DFT results

Cd2Al5 (I4/mmm)
functional: DFT-PBEsol
volume per atom: 17.9 Å³/atom

In2GeSiO7 (#8)
functional: DFT (r2SCAN)
volume per atom: 12.5 Å³/atom

nickel orthosilicate (#227)
functional: PET-OMat-S (machine-learned potential)
volume per atom: 9.6 Å³/atom
lab value: volume = 9.30 Å³/atom (296 K, diffraction)

IrCu3Al5 (#44)
functional: PET-OMat-S (machine-learned potential)
volume per atom: 14.8 Å³/atom

NaBaPdH3 (P63/mmc)
functional: DFT-PBE
volume per atom: 16.6 Å³/atom

chromium (#229)
functional: DFT-PBEsol
volume per atom: 11.2 Å³/atom
lab value: volume = 11.99 Å³/atom (diffraction)

CdSiCTe (#156)
functional: DFT-PBEsol
volume per atom: 21.6 Å³/atom

KNaTiO3 (C2/c)
functional: AM05
volume per atom: 14.5 Å³/atom

Cu3VSe3S (#160)
functional: DFT (LDA)
volume per atom: 19.6 Å³/atom

ScTaGe4 (#22)
functional: SevenNet-l3i5 (machine-learned potential)
volume per atom: 17.4 Å³/atom

Li4RhH4 (#87)
functional: DFT-PBEsol
volume per atom: 8.7 Å³/atom
lab value: volume = 9.18 Å³/atom (diffraction)

BaBi2Cl8 (#12)
functional: PET-OMat-S (machine-learned potential)
volume per atom: 26.7 Å³/atom

InAlGa2As3Sb (#8)
functional: MACE-MPA-0 (machine-learned potential)
volume per atom: 26.5 Å³/atom

Cd4ZnHgSSe5 (#1)
functional: DFT (r2SCAN)
volume per atom: 27.3 Å³/atom

Mg3LiAu2 (P-3m1)
functional: MACE-MPA-0 (machine-learned potential)
volume per atom: 18.0 Å³/atom

Pd2SnGe (#31)
functional: PET-OMAD-S (machine-learned potential)
volume per atom: 17.3 Å³/atom